Computed values

| Formula | Space group | Case | Functional | Remark | Result | measured |
|---|---|---|---|---|---|---|
| ordered InP0.5As0.5 | R3m | - | GGA-PBE | - | formation enthalpy -0.23 eV/atom | - |
| Rh | Fm-3m | at 15 GPa | r²SCAN | - | average DOS within approximately ±0.2 eV of the Fermi level 1.165 states/eV per atom; Fermi-surface average of v_F 6.737 10⁵ m/s; T_m 2570 K | Rh (Fm-3m) at ambient pressure: melting point 2233 K (secondary reference point) |
| ordered CoGe0.25Si0.75 | R3 | -1% [11-20] uniaxial strain | MACE-MPA-0+D3(BJ) (machine-learned potential) | - | average volume per atom 10.8 Å3/atom | - |
| ruthenium iridium nickel silicide Ru2IrNiSi8 | P2/m | biaxial ε_∥ = -1%, (001) plane | r²SCAN | - | average DOS within approximately ±0.4 eV of the Fermi level 0.386 states/eV per atom; strain energy per atom 1.179 meV per atom; mean biaxial stress (tension positive) -1.065 GPa | - |
| barium tin oxide Ba5SnO6 | - | freestanding sheet, in the unit cell of Pb5SnO6 | GGA-PBE | doubtful: the gap is so narrow that the bands may be inverted | m_e* 1.30 m₀ | - |
| B2 ruthenium monoaluminide | Pm-3m | biaxial ε_∥ = -1.2%, (001) plane | GGA-PBEsol | - | average volume per atom 13.0 Å3/atom | unstrained RuAl (Pm-3m): volume 13.39 Å³/atom (diffraction) |
| molybdenum nickel boride Mo3NiB3 | Cmcm | - | GGA-PBE | - | average volume per atom 10.3 Å3/atom | - |
| copper scandium aluminum oxide Cu2ScAlO4 | P-3m1 | - | HSE | - | computed min. direct gap 3.793 eV | - |
| Ga2AlN3 | R3 | +2.4% biaxial strain in the (0001) plane | PET-OMat-S (machine-learned potential) | - | average volume per atom 11.8 Å3/atom | - |
| sodium monosulfide | P4_2/mnm | - | r²SCAN+D3(BJ) | doubtful | harmonic average of the effective mass of holes over crystal directions 1.192 m₀ | - |
| Ga2In2SeTe5 | - | freestanding sheet | HSE | doubtful | electron affinity 3.75 eV | - |
| GaO4RbSi | P6_3 | - | MACE-MPA-0 (machine-learned potential) | - | formation enthalpy -2.50 eV/atom | - |
| molybdenum manganese boride MoMnB2 | I4_1md | - | SevenNet-0 (machine-learned potential) | - | formation enthalpy -0.52 eV/atom | - |
| BC2P | Pmm2 | - | MS2 | doubtful: it includes the strain energy of another functional's geometry | formation enthalpy 0.16 eV/atom | - |
| LiTaO3 | R-3c | -1.5% uniaxial strain along [1-100] | PW91 | - | strain energy per atom 1.775 meV per atom; tension-positive uniaxial stress -3.522 GPa | - |
| Fe4Co3 | R3 | at 5 GPa | GGA-PBE | - | average volume per atom 11.2 Å3/atom | - |
| barium strontium tantalum oxide Ba3SrTa2O9 | P-3m1 | - | HSE06@PBE | - | computed band-gap energy 5.22 eV | - |
| titanium tantalum carbide Ti3Ta5C4 | P3m1 | - | r²SCAN | - | formation enthalpy -0.63 eV/atom | - |
| spinel MgO4Rh2 | - | - | CHGNet 0.3.0 (machine-learned potential) | - | VRH shear modulus G 29.03 GPa; VRH-averaged elastic modulus E 81.33 GPa; second-order elastic constant C11 171.7 GPa; second-order elastic constant C12 118.5 GPa; second-order elastic constant C44 30.78 GPa; Voigt-Reuss-Hill Poisson ratio ν_VRH 0.401 | - |
| mercury bismuth oxide HgBiO2 | P6_3/mmc | - | SevenNet-l3i5 (machine-learned potential) | - | bulk modulus K 79 GPa | - |
| chromium niobium carbide Cr2NbC3 | P-3m1 | - | GGA-PBE | - | average volume per atom 9.6 Å3/atom | - |
| Bi | Fm-3m | - | GGA-PBE | - | average DOS within approximately ±0.2 eV of the Fermi level 0.747 states/eV per atom; Fermi-surface average of v_F 12.26 10⁵ m/s; second-order elastic constant C11 49.18 GPa; second-order elastic constant C12 51.20 GPa; second-order elastic constant C44 8.62 GPa | - |
| MgAg | R-3m | - | GGA-PBEsol | - | average volume per atom 18.1 Å3/atom | MgAg (Pm-3m): volume 18.16 Å³/atom (diffraction) |
| FeB-type TiSi | Pnma | - | GGA-PBE | - | average volume per atom 14.9 Å3/atom | - |